Within DFT-PBEsol, ε-CoSi (remark: without LO-TO splitting) is found to have an ω_max(Γ) of 440 1/cm. In the lab, it shows a highest zone-centre phonon of 420 cm⁻¹ (single crystal, infrared reflectivity).

the indium gallium oxide In5Ga3O12 [P1] was studied in DFT-PBE, where its volume per atom equals 11.6 Å^3/atom.

the hafnium zirconium titanium nitride HfZrTiN3 [P3m1] was studied in DFT (r2SCAN), where its mean density of states in a window of roughly ±0.2 eV centred on E_F equals 0.342 states/eV per atom.

Within DFT-PBE, MnCoP [P-62m] is found to have an enthalpy of formation of -0.61 eV/atom.